Calculated properties

Formula  Symmetry  Functional  Result  experiment
ScAgGe  P-62m  DFT-r2SCAN  wavenumber shift per unit pressure of the highest-lying mode 3.3 cm-1/GPa; mode Grüneisen parameter γ of the highest optical phonon 1.43; γ_min for phonon modes with ω ≥ 50 cm-1 1.43; bulk modulus (K) 102 GPa  -
horváthite-(Y) (NaY(CO₃)F₂)  -  DFT-r2SCAN  wavenumber shift per unit pressure of the highest-lying mode 6.4 cm-1/GPa; mode Grüneisen parameter γ of the highest optical phonon 0.31; γ_min for phonon modes with ω ≥ 50 cm-1 -6.4; bulk modulus (K) 74 GPa  -
A-lanthanum(III) oxide  -  DFT-r2SCAN  wavenumber shift per unit pressure of the highest-lying mode 3.4 cm-1/GPa; mode Grüneisen parameter γ of the highest optical phonon 0.89; γ_min for phonon modes with ω ≥ 50 cm-1 0.62; bulk modulus (K) 116 GPa  bulk modulus 113 GPa (powder, high-pressure equation of state)
ikunolite (Bi₄S₃)  -  r²SCAN+rVV10  wavenumber shift per unit pressure of the highest-lying mode 2.5 cm-1/GPa; mode Grüneisen parameter γ of the highest optical phonon 0.31; γ_min for phonon modes with ω ≥ 50 cm-1 -0.19; bulk modulus (K) 30 GPa  -
perovskite ScVO₃  -  r²SCAN+U  wavenumber shift per unit pressure of the highest-lying mode 2.3 cm-1/GPa; mode Grüneisen parameter γ of the highest optical phonon 0.65; bulk modulus (K) 195 GPa  -
yttrium oxide nitrate (YO(NO₃))  Pcca, #54  r²SCAN+rVV10  wavenumber shift per unit pressure of the highest-lying mode -1.6 cm-1/GPa; mode Grüneisen parameter γ of the highest optical phonon -0.06; γ_min for phonon modes with ω ≥ 50 cm-1 -0.06; bulk modulus (K) 58 GPa  -
Al7 Au3 Ca1  R3̄c, #167  DFT-r2SCAN  wavenumber shift per unit pressure of the highest-lying mode 6.6 cm-1/GPa; mode Grüneisen parameter γ of the highest optical phonon 1.90; γ_min for phonon modes with ω ≥ 50 cm-1 0.2; bulk modulus (K) 100 GPa  -
Fe1 Ni1 Sb2 Zr2  R3m, #160  DFT-r2SCAN  wavenumber shift per unit pressure of the highest-lying mode 2.8 cm-1/GPa; mode Grüneisen parameter γ of the highest optical phonon 1.45; γ_min for phonon modes with ω ≥ 50 cm-1 1.2; bulk modulus (K) 139 GPa  -
Cu4 La3 O2 P4  I4/mmm, #139  DFT-r2SCAN  wavenumber shift per unit pressure of the highest-lying mode 3.5 cm-1/GPa; mode Grüneisen parameter γ of the highest optical phonon 0.75; γ_min for phonon modes with ω ≥ 50 cm-1 0.75; bulk modulus (K) 95 GPa  -
Ba2In  Pnma  DFT-r2SCAN  wavenumber shift per unit pressure of the highest-lying mode 6.8 cm-1/GPa; mode Grüneisen parameter γ of the highest optical phonon 0.90; γ_min for phonon modes with ω ≥ 50 cm-1 -0.4; bulk modulus (K) 13 GPa  -
Li8 Nb1 O6  P1̄, #2  DFT-r2SCAN  wavenumber shift per unit pressure of the highest-lying mode 6.5 cm-1/GPa; mode Grüneisen parameter γ of the highest optical phonon 1.00; γ_min for phonon modes with ω ≥ 50 cm-1 0.38; bulk modulus (K) 105 GPa  -
Fe1 Ga12 Y4  Im3̄m, #229  DFT-r2SCAN  wavenumber shift per unit pressure of the highest-lying mode 5.2 cm-1/GPa; mode Grüneisen parameter γ of the highest optical phonon 1.83; γ_min for phonon modes with ω ≥ 50 cm-1 1.2; bulk modulus (K) 82 GPa  -